First-principles data

* AgIrF7 (Pnma): r2SCAN volume per atom 16.1 Å^3/atom; vs experimental value: volume = 15.35 Å³/atom (diffraction)
* Ca6Se5 (C2/m): r²SCAN+rVV10 volume per atom 27.6 Å^3/atom
* monoclinic Sr₃CrSn₂O₉ (C2/m, no. 12): r²SCAN+U volume per atom 12.6 Å^3/atom
* monoclinic BaGeV₂O₈ (C2/m, no. 12): r2SCAN volume per atom 14.7 Å^3/atom
* trigonal GaGeAsSe (P3m1, no. 156): r²SCAN+rVV10 volume per atom 24.4 Å^3/atom
* LaYTe3 (Cmcm): r²SCAN+rVV10 volume per atom 33.6 Å^3/atom
* monoclinic Zr(PO₄)F (C2/c, no. 15): r2SCAN volume per atom 13.9 Å^3/atom
* monoclinic Sr₂TiO(PO₄)₂ (Cc, no. 9): r2SCAN volume per atom 12.2 Å^3/atom